Compound & Space group & System & Theory & Volume [Å³ per atom] & measured \\
\hline
SnIn & #156 & - & DFT-r2SCAN & 27 & - \\
InMn₃C & #221 & NSP calculation & DFT-PBEsol & 11 & - \\
tantalum monocarbide & #216 & - & PET-OMat-S (machine-learned potential) & 14 & TaC (Fm-3m): volume 11.04 Å³/atom (diffraction) \\
ordered Ge₀.₁₂₅Si₀.₈₇₅ & #6 & - & Tersoff (force field) & 20 & - \\